Simulation summary

r²SCAN+rVV10 predicts that In3AlP4 (P3m1) has a calculated VBM–CBM gap of 1.50 eV. In the lab, In3AlP4 (alloy, P63mc) shows a band gap of 2.05 eV (nanostructure, 300 K, cathodoluminescence).
PBE0-1/3+SOC gives BiTeF (P63mc) (-2% (0001) biaxial strain) a calculated VBM–CBM gap of 2.22 eV.
HSE03 gives K2CdHgSb2 (P-6m2) a calculated VBM–CBM gap of 0.00 eV.
LDA gives chalcopyrite magnesium silicon phosphide a calculated VBM–CBM gap of 1.21 eV. In experiments on it, the band gap is 2.03 eV (chalcopyrite, 298 K, pseudodirect, E perpendicular to c, photoconductivity).
PBEsol+SOC gives zinc gallium selenide (ZnGa2Se4) (P-42m) a calculated VBM–CBM gap of 1.09 eV. In the lab, ZnGa2Se4 (phase not stated) shows a band gap of 2.2 eV (298 K, approximate).
WC predicts that Nb2Zn (I4/mmm) has a calculated VBM–CBM gap of 0.00 eV.
HSE06+D3(BJ) predicts that Po3TeSe8 (C2) has a calculated VBM–CBM gap of 0.92 eV.
HISS+SOC predicts that Cu2CdSiSe2Te2 (C2) has a calculated VBM–CBM gap of 1.70 eV.